crystal; symmetry; system; method; result; observed
SrLaMnNbO6; Pc; -; r2SCAN, quasi-harmonic to first order; "mean linear thermal expansion at 300 K by r2SCAN 8.5 10⁻⁶/K; mean linear thermal expansion from 300 to 1000 K by r2SCAN 9.5 10⁻⁶/K; mean Grüneisen parameter at 300 K by r2SCAN 1.41; thermal pressure coefficient at 300 K by r2SCAN 3.64 MPa/K"; -
TbTi2Ga4; I4/mmm; -; Meep, on r2SCAN; "wire-grid extinction ratio at 365 nm 30.1 dB; wire-grid transmittance at 365 nm 65 %"; -
minrecordite CaZn(CO3)2; -; -; rev-vdW-DF2; volume 11 Å³/atom; -
SrIrP; P2_13; -; DFT-r2SCAN; bulk modulus 109 GPa; -
IrHgIn3; Pm-3m; (100) surface; DFT-r2SCAN; work function 4.2 eV; -
NaMgBO3; C2/c; -; DFT-HSE06; theoretical least direct gap 5.66 eV; -
Y3ScO6; Ia-3; -; DFT-HSE06; theoretical least direct gap 5.37 eV; -
SO2F2; P41212; -; r2SCAN+rVV10; formation energy -1.7 eV/atom; -
Ba2SrThTe7; Imm2; -; r2SCAN+rVV10; bulk modulus 35 GPa; -
Al2TeS2; I4_1md; -; a thermal average over PBEsol's bands (fitted to HSE06's, with spin-orbit coupling); holes' conductivity mass on HSE06's bands 2.824 mₑ; -
Ti3TaN2; Cmcm; -; DFT-r2SCAN; "mean ε2 of the transitions between bands from 800 to 2500 nm 25.6; mean absorption of a small sphere in water from 700 to 1350 nm 6.1 μm² per μm³; mean absorption of a small sphere in water from 400 to 700 nm 14.8 μm² per μm³"; -
YZr2N3; I4/mmm; -; phonons alone in r2SCAN, at 300 K; mean free path of electrons at 300 K in r2SCAN 5.2 nm; -
Y4GaN3; P6_3/mmc; -; DFT-r2SCAN; "mean ε2 of the transitions between bands from 800 to 2500 nm 13.2; mean absorption of a small sphere in water from 700 to 1350 nm 11.3 μm² per μm³; mean absorption of a small sphere in water from 400 to 700 nm 23.1 μm² per μm³"; -
Sc2WC2; C2/c; -; Ziman's formula (on r2SCAN's electron-phonon coupling, with PBEsol's spin-orbit correction); rise of the phonon-limited resistivity with temperature at 300 K in r2SCAN, with any correction for spin-orbit coupling 0.466 % per K; -
SrAg2SnSe4; I222; -; DFT-HSE06; theoretical band gap 0.6 eV; -
BaGe4O9; P321; -; DFT-HSE06; volume 13 Å³/atom; BaGe4O9 (P3): volume = 13.17 Å³/atom (diffraction)